Formula	Space group	System	expt.	Functional	Volume [Å³/atom]
Heusler Ni<sub>2</sub>MnSn	-	-	volume = 13.91 Å³/atom (diffraction)	PET-OMat-S (machine-learned potential)	13.8
PdCu<sub>2</sub>AuSn<sub>2</sub>	I4mm	-	-	PET-OMat-S (machine-learned potential)	18.0
ordered In<sub>0.5</sub>Ga<sub>0.5</sub>N	Cm	+1.2% biaxial strain in the (010) plane	-	PET-OMAD-S (machine-learned potential)	13.5
IrCuF<sub>8</sub>	Imm2	-0.75% uniaxial strain along [100]	-	PET-OMat-S+D3(BJ) (machine-learned potential)	13.4
Hf4VC5	R-3m	-	-	GGA-PBEsol	11.5
tantalum pentoxide	Cmmm	-3% uniaxial strain along [100]	unstrained Ta2O5 (Pmmm): volume = 12.73 Å³/atom (diffraction)	PET-OMAD-S (machine-learned potential)	13.6
ordered MnZr<sub>0.5</sub>Ti<sub>0.5</sub>O<sub>3</sub>	R3	+1.5% biaxial strain in the (0001) plane	-	rigid-ion Morse (force field)	12.1
ordered Hf<sub>0.25</sub>Zr<sub>0.75</sub>O<sub>2</sub>	Pmm2	-1% biaxial strain in the (100) plane	-	PET-OMat-S (machine-learned potential)	11.3